First-principles data

r2SCAN+rVV10 run on lautite (CuAsS) finished: net spin moment = 0.00 μB per atom
r2SCAN+U run on CaV3O6 (P42/nmc) finished: net spin moment = 0.50 μB per atom
r2SCAN+rVV10 run on LiMgAuSn (F-43m) finished: net spin moment = 0.00 μB per atom
r2SCAN+rVV10 run on Cd₂SnSe₄ (I-4) finished: net spin moment = 0.00 μB per atom
r²SCAN run on V₃N₂ (Pmn2₁) finished: net spin moment = 0.00 μB per atom
r2SCAN+rVV10 run on chalcopyrite AIS finished: net spin moment = 0.00 μB per atom
r²SCAN run on Ca₃Ir₂Ge₃ (Cmcm) finished: net spin moment = 0.00 μB per atom
r2SCAN+U run on SrV₄O₁₀ (P-1) (remark: the magnetic order is undecided) finished: net spin moment = 0.13 μB per atom
r²SCAN run on Na₂BaSi₂O₆ (P2₁) finished: net spin moment = 0.00 μB per atom
r2SCAN+U run on FeAs2O6 (P-31m) finished: net spin moment = 0.00 μB per atom
GGA-PBEsol run on Heusler Cu₂MnSn finished: net spin moment = 0.95 μB per atom; vs lab value: saturation moment per atom 1.028 μB (saturation magnetisation)
r²SCAN run on Ho₂V₂O₇ (Fd-3m) (remark: 4f moments left out) finished: net spin moment = 0.18 μB per atom